Calculated properties

1. monoclinic YSc4InN6 [Cm, #8]: r2SCAN meta-GGA lattice constant a 10.28 Å, lattice constant b 4.613 Å, lattice constant c 6.527 Å, density 5.289 g/cm³, mean distance to the nearest neighbour 2.231 Å, β of the conventional cell 108.5 °
2. orthorhombic W3MoS4Se4 [Pmm2, #25], at 0.5 GPa: rev-vdW-DF2 calculated smallest direct gap 0.787 eV
3. cubic GeTe [Fm-3m]: PBEsol+SOC volume 26 Å³/atom; vs measured: volume 27.27 Å³/atom (diffraction)
4. monoclinic GeSiS2Se2 [C2, #5]: PW91 (remark: doubtful: it includes the strain energy of another functional's geometry) formation energy -0.4 eV/atom
5. rhombohedral Fe2NF [R-3m, #166]: LAK net magnetic moment 1.7 μB/atom
6. R8 elemental silicon [R-3, #148], +1% uniaxial strain along [0001]: DFT (PBE) lattice constant a 9.443 Å, lattice constant c 5.720 Å, density 2.534 g/cm³, mean distance to the nearest neighbour 2.369 Å, shortest distance from Si to its first shell of neighbours 2.364 Å, longest distance from Si to its first shell of neighbours 2.427 Å; vs measured: unstrained Si (diamond type, Fd-3m): density 2.33 g/cm³
7. WMoSeTe3, isolated sheet: DFT (PBEsol) (remark: doubtful) electron affinity 3.5 eV
8. monoclinic HfTi5C3N3 [Cm, #8], +1.2% biaxial strain in the (100) plane: r2SCAN meta-GGA volume 10 Å³/atom
9. Mo2VReS8 [P-6m2], +1% biaxial strain in the (0001) plane: PBE+D3(BJ) density of states within about 0.4 eV of the Fermi level 0.347 states/eV per atom, largest spin moment on one atom 0.592 μB, energy relative to the unstrained cell 1.717 meV/atom, mean in-plane stress, positive in tension 1.961 GPa
10. spinel Sn3N4 [Fd-3m]: r²SCAN+D3(BJ)+SOC volume 13 Å³/atom
11. orthorhombic Fe3Co2 [Fmmm, #69], +0.75% biaxial strain in the (001) plane: DFT (PBEsol) volume 11 Å³/atom
12. Mo3Ti [Pm-3n]: DFT (PBE) (remark: doubtful) density of states within about 0.2 eV of the Fermi level 1.065 states/eV per atom
13. cubic ordered Si0.625Ge0.375 [P-43m, #215]: revPBE mean electron effective mass 0.33 m_e
14. SiO2 [P6222], -3% biaxial strain in the (10-10) plane: DFT (PBEsol) (remark: doubtful) hole mass (harmonic mean over directions) 2.590 m_e
15. monoclinic Li7TaAs4 [C2/c, #15]: r2SCAN meta-GGA density 3.949 g/cm³, mean distance to the nearest neighbour 2.552 Å, lattice constant a 13.49 Å, lattice constant b 6.111 Å, lattice constant c 12.09 Å, β of the conventional cell 116.7 °
16. herzenbergite (tin(II) sulfide): DFT-LDA volume 23 Å³/atom; vs measured: volume 24.54 Å³/atom (diffraction)